compound  symmetry  system  method  remark  net spin moment [μB/atom]  expt.
AgCo2Ni  P4mm  -  LDA  -  0.9  -
VMoO5  P4/n  +3.6% shear strain between [001] and [110]  rSCAN  -  0.1  -
orthorhombic Gd4Sc5Ag5Ge8  Immm  -  PBE+U  -  1.4  -
CsFeTe2O6  P63mc  -  r²SCAN  -  0.5  -
IrCo5  Cmmm  -3% uniaxial strain along [100]  GGA-PBEsol  -  1.3  -
rhombohedral Ni3WO6  R3  -  GGA-PBE  -  0.2  -
SrNi2Ge2O8  P-3c1  -  r²SCAN  -  0.0  -
Fe5Si3  P63/mcm  -3.6% biaxial strain in the (0001) plane  GGA-PBEsol  -  0.7  unstrained Fe5Si3 (D8_8 (Mn5Si3 type), P63/mcm): saturation moment per atom = 0.606 μB (0 K)
crednerite (CuMnO2)  -  ε_[010] = +1.5%, uniaxial  GGA-PBE  doubtful: the smearing may have much effect on the result  1.0  -
Sr2RuZrO6  P4/mmm  at 8 GPa  LAK  -  0.2  -
CsCl-type cobalt monosilicide  Pm-3m  -  GGA-PBEsol  -  0.3  -
trigonal Na4Cr5O12  P-3  -  r²SCAN  -  0.5  -
hexagonal HfV  P-6m2  -  r²SCAN  -  0.7  -
tetragonal Sr2TiRuO6  I4/m  -  LAK  -  0.2  -
trigonal TaCrN2  P3m1  moments aligned ferromagnetically  LDA  -  0.3  -
trigonal MoReS3Se  P3m1  -  r²SCAN  -  0.1  -
orthorhombic LiCu2F5  Cmcm  ε_[001] = -1.2%, uniaxial  GGA-PBEsol  -  0.2  -
calcite-type manganese carbonate  -  -  RPBE+U  not the ground state  1.0  -
4H-BaMnO3  P63/mmc  +3% biaxial strain in the (11-20) plane  LDA+U  not the ground state  0.6  -
NiPt  R-3m  -  GGA-PBEsol  -  0.5  NiPt (disordered, Fm-3m): saturation moment per atom = 0.25 μB (disordered, vibrating sample magnetometer)
tetragonal Fe4CoNi3  I4/mmm  ε_[001] = -1.5%, uniaxial  GGA-PBEsol  -  1.7  -
O3-NaRuO2  -  ε_[0001] = -1.5%, uniaxial  GGA-PBE  -  0.2  -
cubic MgCuAl4O8  F-43m  +2% axial strain along [001] at fixed cross-section  GGA-PBEsol  -  0.1  -
3C-barium ruthenate  -  -  r²SCAN  -  0.5  saturation moment per atom = 0.16 μB (3C cubic perovskite)